First-principles data

| Compound | Space group | System | Theory | Remark | Result | expt. |
|---|---|---|---|---|---|---|
| AgIn2 | I4/mmm | started as Fmmm | DFT-PBE | - | DOS within ~0.2 eV of E_F 0.435 states/eV per atom; mean Fermi velocity ⟨v_F⟩ 11.46 10⁵ m/s; ΔE (vs. I4/mmm phase) -0.02 meV/atom | - |
| GaSc2 | P63/mmc | - | WC | - | DOS within ~0.2 eV of E_F 1.417 states/eV per atom | - |
| FeCoMnNi | Pmmm | -1% uniaxial strain along [100] | DFT-PBEsol | - | DOS within ~0.2 eV of E_F 1.399 states/eV per atom; mean Fermi velocity ⟨v_F⟩ 2.537 10⁵ m/s; near-E_F spin polarization 36.72 %; maximum local spin moment 1.624 μ_B; elastic strain energy 0.656 meV/atom; σ_uniaxial (tensile > 0) -2.012 GPa | - |
| Mo2Ta2W | C2/m | - | DFT-r2SCAN | - | DOS within ~0.2 eV of E_F 0.482 states/eV per atom | - |
| CaHgF3 | R3c | - | DFT-PBEsol | - | DOS within ~0.2 eV of E_F 0.429 states/eV per atom | - |
| Hf3P2S3 | P-62m | -4.5% biaxial strain in the (0001) plane | DFT-PBE | - | DOS within ~0.2 eV of E_F 0.159 states/eV per atom; elastic strain energy 89.67 meV/atom; average in-plane stress (σ_xx + σ_yy)/2 (tensile > 0) -17.65 GPa | - |
| N5Nb4Ti | Immm | - | DFT-PBEsol | - | DOS within ~0.2 eV of E_F 0.363 states/eV per atom | - |
| L10 FeNi | - | at 10 GPa | DFT-r2SCAN | - | DOS within ~0.2 eV of E_F 0.551 states/eV per atom; mean Fermi velocity ⟨v_F⟩ 5.675 10⁵ m/s; near-E_F spin polarization -56.73 %; maximum local spin moment 3.043 μ_B | FeNi (alloy, Fm-3m) at ambient pressure: ordered moment 2.6 μB (for Fe, neutron diffuse scattering) |
| CNb2Si | R-3m | at 15 GPa | optB86b-vdW | - | DOS within ~0.2 eV of E_F 0.641 states/eV per atom; mean Fermi velocity ⟨v_F⟩ 4.711 10⁵ m/s | - |
| GeS4Sb2 | R-3m | - | DFT-PBEsol | - | DOS within ~0.2 eV of E_F 0.380 states/eV per atom | - |
| Bi3Sr | Pm-3m | - | LDA (VWN) | doubtful | DOS within ~0.2 eV of E_F 0.480 states/eV per atom; mean Fermi velocity ⟨v_F⟩ 9.169 10⁵ m/s | - |
| Al2CuLi | P-3m1 | on the lattice of PdCuAl2 | DFT-PBE | - | DOS within ~0.2 eV of E_F 0.428 states/eV per atom; mean Fermi velocity ⟨v_F⟩ 9.114 10⁵ m/s | - |